Calculated properties

When I4 S2 Sb4 Se1 Te1 (space group Pm, no. 6) ([010]–[100] shear strain: +3.6%) is calculated with PET-MAD-S 1.6+D3(BJ) (machine-learned potential), the strain energy per atom is 0.843 meV per atom and the stress in shear is 0.239 GPa.
When Pt1 Sc1 Sn2 (space group P4/mmm, no. 123) is calculated with PBEsol, the mass per unit volume is 10.15 g cm⁻³, the mean nearest-neighbor separation is 2.989 Å, the lattice parameter along the a axis is 4.382 Å, the c lattice constant is 4.068 Å and the average distance from the Sc site to its 12 nearest neighbors is 3.026 Å.
When Hf1 N4 W3 (space group Cmmm, no. 65) is calculated with LDA, the mean density of states in a window of roughly ±0.2 eV centred on EF is 0.479 states/eV per atom.
When hexagonal niobium diboride (-2% strain applied along the [0001] axis) is calculated with SevenNet-l3i5 (machine-learned potential), the lowest optical phonon frequency at Γ (imaginary shown as negative) is 368.4 cm⁻¹.
We ran PET-MAD-S 1.6+D3(BJ) (machine-learned potential) on I6 In1 Sb1 (space group R3, no. 146) and found that its volume per atom is 39.8 A^3/atom.
When ordered Ge1.5Si1.5N4 (space group Imm2, no. 44) is calculated with LDA, the longest Ge bond length in the first coordination shell is 1.983 Å.
When vanadium diboride (VB2) (space group P63/mmc, no. 194) is calculated with PBE, the mean density of states in a window of roughly ±0.4 eV centred on EF is 0.231 states/eV per atom.
We ran MACE-MPA-0 (machine-learned potential) on C1 Cr1 Ti1 (space group P3m1, no. 156) (remark: without LO-TO splitting) and found that its highest optical phonon frequency at Γ is 500 cm⁻¹.
We ran PET-OMat-S+D3(BJ) (machine-learned potential) on ordered InP0.5As0.5 (space group P3m1, no. 156) and found that its incompressibility is 58 GPa.
When vacancy-ordered double perovskite potassium hexabromoplatinate(IV) (with the lattice vectors of K2PtCl6) is calculated with PBEsol, the theoretical Eg is 0.46 eV.
We ran r2SCAN on ordered Sn0.2Ge0.1Si0.7 (space group R3m, no. 160) and found that its mean density of states in a window of roughly ±0.2 eV centred on EF is 0.057 states/eV per atom.
We ran PBEsol+U on Cu1 In1 Mn2 Te4 (space group I-42m, no. 121) and found that its largest single-site spin moment (m_max) is 4.464 μB.
We ran PBE on PdSe (space group P42/m) (+2% uniaxial strain along [100], other dimensions held) and found that its mean density of states in a window of roughly ±0.4 eV centred on EF is 0.228 states/eV per atom.
When YGaO3 (space group R32) is calculated with PBEsol, the lowest optical phonon frequency at Γ (imaginary shown as negative) is 128.3 cm⁻¹.
We ran PBE on As2 Ni4 V1 (space group P42/mnm, no. 136) and found that its magnetization M is 0.00 μB/atom.
When Nb1 O8 Sc1 Ta1 Y1 (space group P2, no. 3) (-3.6% strain applied along the [001] axis) is calculated with LDA, the theoretical direct gap Eg,dir is 3.836 eV.
We ran HSE06@PBE on wurtzite CdSe (space group P63mc) and found that its theoretical Eg is 1.30 eV. Measurements on it find a band gap of 1.7 eV (hexagonal).
When As4 Mo1 Nb1 (space group Cm, no. 8) is calculated with SCAN (remark: doubtful: it includes the strain energy of another functional's geometry), the ΔEf is -0.41 eV/atom.
We ran PBEsol on HgCdSe2 (space group P3m1) (on the lattice of HgZnSe2) and found that its mean nearest-neighbor separation is 2.544 Å and its average distance from the Cd site to its 4 nearest neighbors is 2.540 Å.
When B2 Co2 Fe1 Ni1 (space group Cm, no. 8) (+1% equibiaxial strain in (010)) is calculated with PBEsol, the lattice parameter along the a axis is 6.997 Å, the unit-cell parameter b is 4.130 Å, the c lattice constant is 4.987 Å, the mass per unit volume is 8.209 g cm⁻³, the mean nearest-neighbor separation is 2.101 Å and the shortest B–neighbor distance in the first coordination shell is 2.063 Å.
When Ge2ScGaTe5 (space group P3m1) is calculated with rev-vdW-DF2, the volume per atom is 28.1 A^3/atom.
We ran PBE on Fe4Co3Mn (space group Cmmm) and found that its mean density of states in a window of roughly ±0.2 eV centred on EF is 0.603 states/eV per atom, its spin polarization near EF is 10.58 % and its largest single-site spin moment (m_max) is 2.671 μB.
We ran PBE on Bi2 Co1 Mn1 V2 (space group R3m, no. 160) (with the lattice vectors of V2MnCoSb2) and found that its single-crystal elastic constant C33 is 229.6 GPa and its single-crystal elastic constant C44 is 63.01 GPa.
When ordered InGa0.5Al0.5S3 (space group P-6m2, no. 187) is calculated with PBE+D4, the volume per atom is 20.7 A^3/atom.
We ran PBE on Ce1 Ga2 Sb1 Ti2 (space group P4mm, no. 99) (at 0.5 GPa) and found that its volume change is -0.788 %.
We ran rSCAN on Ba2 O9 Sr1 Ti3 (space group Cm, no. 8) (+0.5% equibiaxial strain in (001)) and found that its theoretical Eg is 2.57 eV.
We ran PBEsol on Ba2 La1 O6 Ta1 (space group C2/m, no. 12) and found that its shortest Ta–neighbor distance in the first coordination shell is 2.003 Å and its longest Ta bond length in the first coordination shell is 2.004 Å.
We ran LDA (VWN) on As1 Bi1 Ga1 In1 (space group Pmm2, no. 25) (remark: doubtful) and found that its mean density of states in a window of roughly ±0.2 eV centred on EF is 0.094 states/eV per atom.
We ran SevenNet-l3i5+D3(BJ) (machine-learned potential) on La2 Na2 O10 Sn3 (space group I4/mmm, no. 139) and found that its volume per atom is 14.2 A^3/atom.
We ran LDA on silver tantalate (AgTaO3) (space group R-3c, no. 167) and found that its volume per atom is 11.6 A^3/atom. When AgTaO3 (R3c) is measured, the volume is 12.10 Å³/atom (diffraction).
We ran PBE on Cu1 In1 O3 (space group R3m, no. 160) (-2.4% strain applied along the [0001] axis) and found that its mean density of states in a window of roughly ±0.2 eV centred on EF is 0.333 states/eV per atom.
When Hf1 O6 Sr2 Ta1 (space group P4/mmm, no. 123) is calculated with PET-OMat-S (machine-learned potential), the volume per atom is 13.8 A^3/atom.